Simulation summary

PBE0@PBE run on Sb₂SSeTe, neutral Te-site vacancy (6-fold site) in a sheet, 20 atoms/cell (remark: doubtful) finished: electron affinity = 4.14 eV
LDA run on GaInSSe [P-6m2], P-for-Se substitution, 1/8 substitution (remark: doubtful: the moment doesn't fit the electron count, so bands are partly filled on this k-mesh) finished: total magnetization of the cell = 0.555 μB, maximum local spin moment = 0.132 μB
GGA-PBE run on (0001)-oriented Sn₂W surface [P6₂22], 15.0 Å thick film finished: mean nearest-neighbour distance = 2.815 Å, slab thickness d between the centres of the outermost atoms = 12.88 Å, shortest interatomic distance = 2.683 Å
PET-MAD-S 1.6 (machine-learned potential) run on yuanjiangite (SnAu) finished: mean atomic volume = 23.0 A^3/atom [observed: volume = 22.35 Å³/atom (diffraction)]
GGA-PBEsol run on (110)-oriented VNbO₄ surface [I4₁md], 7.0 Å thick film finished: mean nearest-neighbour distance = 1.879 Å, slab thickness d between the centres of the outermost atoms = 6.671 Å, shortest interatomic distance = 1.820 Å
HSE06@PBE run on (10-10)-oriented wurtzite magnesium telluride surface, 4.0 Å thick film finished: calculated bandgap energy = 3.65 eV [observed: bulk MgTe (β, wurtzite, P63mc): band gap = 3.49 eV (direct)]
GGA-PBEsol run on 1T-PtSe2 [P-3m1], neutral Se vacancy, 27-atom cell finished: electronic density of states near the Fermi level (within about 0.4 eV) = 0.336 states/eV per atom
r²SCAN run on BiSb₃Te₆, Cl-for-Te substitution (site 2 of 6) in a sheet, 1/12 substitution (remark: doubtful: it includes the strain energy of another functional's geometry) finished: energy of substitution = -0.13 eV
GGA-PBEsol run on (001)-oriented delta′-dititanium nitride surface [I4₁/amd], 11.0 Å thick film finished: mean nearest-neighbour distance = 2.037 Å, slab thickness d between the centres of the outermost atoms = 9.008 Å, shortest interatomic distance = 2.001 Å
GGA-PBE run on (010)-oriented NiPdGe₂ surface [P2₁/m], 7.1 Å thick film finished: calculated bandgap energy = 0.00 eV
HSE06 run on PtSnSSe₃ [Pm], free-standing 2D crystal, layer count 1 finished: calculated lowest direct band-gap energy E_dir = 1.925 eV
GGA-PBE run on Ga₃AsSb₂ [P3m1], Ge-for-Sb substitution (site 1 of 2), +3% (0001) biaxial strain ({111} of the parent cubic lattice), 1 out of 8 replaced finished: electronic density of states near the Fermi level (within about 0.4 eV) = 0.153 states/eV per atom
MACE-MPA-0 (machine-learned potential) run on Al₃AuLa [I4mm], Pt-for-Au substitution, 1/5 substitution finished: energy of substitution = -1.08 eV
r²SCAN run on CSi₃ [P3m1], neutral interstitial C, supercell size: 36 atoms, chemical potential limit: Si-rich finished: defect formation enthalpy ΔH_f = 0.05 eV
SCAN run on tetragonal SrTiO3 [I4/mcm] (remark: doubtful: it includes the strain energy of another functional's geometry) finished: formation energy from the elements = -3.53 eV atom⁻¹ [observed: SrTiO3 (cubic, Pm-3m): formation enthalpy = -1684 kJ/mol]
HSE06@PBE run on (010)-oriented ordered In₀.₅Ga₀.₅N surface [Pmc2₁], 11.8 Å thick film finished: ionisation energy = 5.86 eV
PBE0@PBE run on AlGaLi₂Te₄ [I-4] finished: calculated largest gap near E_F = 3.051 eV, calculated energy of the lowest unoccupied state relative to the highest occupied state = 3.051 eV
LDA run on magnesium cyanamide (MgCN₂) [R-3m], neutral Mg-site vacancy, 32 atoms/cell (remark: doubtful: the moment doesn't fit the electron count, so bands are partly filled on this k-mesh) finished: total magnetization of the cell = 1.462 μB, maximum local spin moment = 0.137 μB
PW91 run on (001)-oriented rock-salt calcium sulfide surface [Fm-3m], 11.3 Å thick film finished: surface energy = 0.43 J m-2
r²SCAN run on 6R-tantalum diselenide [R3m], free-standing 2D crystal, layer count 1 finished: electronic density of states near the Fermi level (within about 0.2 eV) = 0.565 states/eV per atom
PET-OMat-S (machine-learned potential) run on (100)-oriented monoclinic cobalt monogermanide surface, 17.1 Å thick film finished: surface energy = 1.65 J m-2
GGA-PBEsol run on TiZr₂HfO₈ [C222] finished: crystal density = 5.552 g/cm^3, mean nearest-neighbour distance = 2.005 Å, lattice parameter a = 5.557 Å, b = 10.39 Å, lattice constant c = 5.563 Å, average distance d_avg from Ti to the 6 nearest atoms = 1.978 Å
GGA-PBE run on Ga2Al3 [C2/m], In substituting for Ga, 1 in 12 (remark: doubtful) finished: electronic density of states near the Fermi level (within about 0.4 eV) = 0.364 states/eV per atom
GGA-PBE run on zinc-blende scandium nitride, O-for-N substitution, 1/16 substitution finished: total magnetization of the cell = 0.999 μB, maximum local spin moment = 0.045 μB
PET-OMat-S (machine-learned potential) run on Ni₂Sr₂SiGe [Pmm2] finished: bulk modulus = 62 GPa
revPBE run on (100)-oriented orthorhombic magnesium silicon nitride surface, 13.3 Å thick film finished: ionisation energy = 4.65 eV
GFN1-xTB (tight binding) run on TaW2ZrSe6S2 [Pm] (remark: doubtful: it relaxed to a cell whose proportions differ from the given one's by over 8%) finished: electronic density of states near the Fermi level (within about 0.4 eV) = 0.552 states/eV per atom, ΔE_mix vs. Pmm2 TaW₂ZrS₈ and Pmm2 TaW₂ZrSe₈ = -4.467 meV per atom
r²SCAN run on (11-20)-oriented Al₂GaPAs₂ surface [P3m1], 5.9 Å thick film finished: electron affinity = 5.02 eV
PW91 run on LaPrZn6Si4 [P6/mmm] (remark: doubtful: it includes the strain energy of another functional's geometry) finished: ΔE_mix vs. P6/mmm LaZn₃Si₂ and P6/mmm PrZn₃Si₂ = -134.6 meV per atom
PBE+D3(BJ) run on (010)-oriented Al₂Ga₂InAs₅ surface [Cm], 6.2 Å thick film finished: electron affinity = 4.72 eV
r²SCAN run on W₂Ta [Fmmm] finished: electronic density of states near the Fermi level (within about 0.2 eV) = 0.429 states/eV per atom, mean Fermi speed = 7.874 10⁵ m/s
GGA-PBEsol run on Al₂RuNbTi [I4mm] finished: electronic density of states near the Fermi level (within about 0.2 eV) = 0.726 states/eV per atom